* Ag (Fm-3m): DFT (LDA) bulk modulus 132 GPa; vs observed: bulk modulus = 103 GPa (isotropic)
* marcasite-type iron diselenide, uniaxial [001] strain of +3%: DFT (LDA) (remark: doubtful) volume 16.0 Å³/atom; vs observed: unstrained FeSe2 (Pnnm): volume = 16.48 Å³/atom (50 K, diffraction)
* CaV2O6 (C2/m), -1% uniaxial strain along [001]: SevenNet-l3i5 (machine-learned potential) energy relative to the unstrained cell 0.255 meV/atom, uniaxial stress, positive in tension -0.513 GPa
* Cs2SnBr3I3 (Fmm2), -1.2% biaxial strain in the (100) plane: DFT (PBE) energy relative to the unstrained cell 0.430 meV/atom, mean in-plane stress, positive in tension -0.134 GPa
* Zn3SiO5 (P4/nmm, No. 129), biaxial ε_∥ = +1%, (001) plane: DFT (PBE) calculated band gap 1.69 eV
* Ca2MgHgN2I2 (Cmm2): DFT (PBEsol) volume 25.7 Å³/atom
* PbSn3O4, sheet: HSE06@PBE calculated smallest direct gap 3.650 eV
* WMoO6 (P4/mmm, No. 123), at a pressure of 10 GPa: DFT (PBE) density of states within about 0.2 eV of the Fermi level 0.057 states/eV per atom
* MnCoB4 (Pmm2, No. 25), biaxial ε_∥ = +1.2%, (001) plane: DFT (PBEsol) volume 7.8 Å³/atom
* MnFePb4 (I422, No. 97): DFT (r2SCAN) (remark: doubtful: it includes the strain energy of another functional's geometry) formation energy 0.19 eV/atom
* NbWTi2O8 (Immm, No. 71), uniaxial [100] strain of +4.5%: DFT (r2SCAN) longest distance from Ti to its first shell of neighbours 2.007 Å, mean transverse strain -1.437 %
* Ga4P2AsSb (Cm): DFT (PBE) bulk modulus 62 GPa